CrNi4 [I4/m, No. 87], keeping the WNi4 lattice; DFT (PBEsol) (remark: without LO-TO splitting); highest Γ-point phonon frequency 246 cm⁻¹
CuCd2GaSe4 [I-4]; r2SCAN meta-GGA (remark: without LO-TO splitting); highest Γ-point phonon frequency 242 cm⁻¹
SnGeSi [C2/m, No. 12], ε_biax = -1.6% in the (100) plane; PET-OMAD-S (machine-learned potential) (remark: without LO-TO splitting); highest Γ-point phonon frequency 449 cm⁻¹
ScZrGa [I4mm, No. 107], keeping the ScZrAl lattice; PET-OMat-S (machine-learned potential) (remark: without LO-TO splitting); highest Γ-point phonon frequency 200 cm⁻¹
ZrMoIr6 [P4/mmm]; DFT (PBEsol) (remark: without LO-TO splitting); highest Γ-point phonon frequency 227 cm⁻¹
Zr3Rh [Pm-3n, No. 223]; SevenNet-0 (machine-learned potential) (remark: without LO-TO splitting); highest Γ-point phonon frequency 155 cm⁻¹
SnSb4Te7 [P-3m1]; r2SCAN+rVV10 (remark: without LO-TO splitting); highest Γ-point phonon frequency 170 cm⁻¹
β-copper(I) aluminate; r2SCAN meta-GGA (remark: without LO-TO splitting); highest Γ-point phonon frequency 830 cm⁻¹ [experiment: CuAlO2 (rhombohedral delafossite, R-3m): highest zone-centre phonon = 767.2 cm⁻¹ (Raman spectroscopy)]
PdMnO2 [R-3m, No. 166], keeping the PdCoO2 lattice; r2SCAN meta-GGA (remark: without LO-TO splitting); highest Γ-point phonon frequency 705 cm⁻¹
Y2InGaN4 [Amm2]; DFT-LDA (remark: without LO-TO splitting); highest Γ-point phonon frequency 603 cm⁻¹
ethanedinitrile (C2N2) [Pbca, No. 61], P = 1 GPa; HSE06+D3 (remark: without LO-TO splitting); highest Γ-point phonon frequency 2500 cm⁻¹ [experiment: C2N2 (Pbca) at ambient pressure: highest zone-centre phonon = 2340 cm⁻¹ (20 K, Raman spectroscopy)]
Ga2NP [R3m, No. 160], ε_biax = +1.5% in the (0001) plane; r2SCAN meta-GGA (remark: without LO-TO splitting); highest Γ-point phonon frequency 637 cm⁻¹
Mg3Cd2HgSe6 [P3m1, No. 156]; DFT (PBEsol) (remark: without LO-TO splitting); highest Γ-point phonon frequency 307 cm⁻¹
Nb4Ni [Fmmm]; r2SCAN meta-GGA (remark: without LO-TO splitting); highest Γ-point phonon frequency 242 cm⁻¹
Ba3Lu4O9 [R32], -2% biaxial strain in the (0001) plane; DFT (PBEsol) (remark: without LO-TO splitting); highest Γ-point phonon frequency 703 cm⁻¹
L12 Ni3Sn [Pm-3m, No. 221], +1.6% axial strain in the [001] direction; DFT (PBEsol) (remark: without LO-TO splitting); highest Γ-point phonon frequency 262 cm⁻¹